Computed values

With GFN1-xTB (tight binding), we obtain for wurtzite copper monochloride (#186) (uniaxial [11-20] strain of -2%) a calculated smallest direct gap of 1.778 eV. Experimentally, unstrained CuCl (F-43m) has a band gap of 3.4 eV (direct). Calculations on Li3Ti8O16 (#115) with DFT-PBEsol yield a lattice constant a of 5.909 Å, a lattice constant c of 8.353 Å, a density of 3.756 g/cm³, a mean distance to the nearest neighbour of 1.965 Å, a shortest distance from Ti to its first shell of neighbours of 1.939 Å and a longest distance from Ti to its first shell of neighbours of 2.012 Å. Calculations on InGa2Al2P5 (#44) with vdW-DF-cx yield a hole mass (harmonic mean over directions) of 0.252 m_e. Calculations on Mo3WS8 (#44) (+1.5% equibiaxial strain in (010), other strain components zero) with DFT-r2SCAN yield a calculated band gap of 0.8 eV. Calculations on WMoN2 (#164) with DFT-PBE yield a density of states within about 0.2 eV of the Fermi level of 0.432 states/eV per atom and a mean Fermi velocity of 7.419 10⁵ m/s. With MACE-MPA-0 (machine-learned potential), we obtain for Ti2ZrMoC4 (#12) a volume of 11 Å³/atom. With EAM (force field), we obtain for MgPb (#51) (uniaxial [010] strain of +2%) (remark: doubtful: it relaxed to a cell whose proportions differ from the given one's by over 8%) an energy relative to the unstrained cell of 1.003 meV/atom and a uniaxial stress, positive in tension of 0.598 GPa. With DFT-PBEsol, we obtain for LiMnF3 (R-3) a net moment of 0.0 μB/atom. With DFT-PBE, we obtain for cubic boron nitride a mean electronic relative permittivity of 4.615. Experiment gives BN (F-43m) an electronic permittivity of 4.5. Calculations on TaNiAl2 (I4/mmm) (on the lattice of TaNiGa2) with DFT-PBE yield a net moment of 0.0 μB/atom. With PBE+D3(BJ), we obtain for WMoSe4 (#59) (uniaxial [001] strain of -1.5%) (remark: without LO-TO splitting) a top optical phonon of 341 cm-1. With PET-OMat-S (machine-learned potential), we obtain for CoAg2Al (#156) a shear modulus (Hill average) of 35.80 GPa, a Young's modulus (Hill average) of 96.35 GPa, an elastic constant C11 of 153.4 GPa, an elastic constant C12 of 89.56 GPa, an elastic constant C13 of 68.83 GPa and an elastic constant C33 of 175.4 GPa.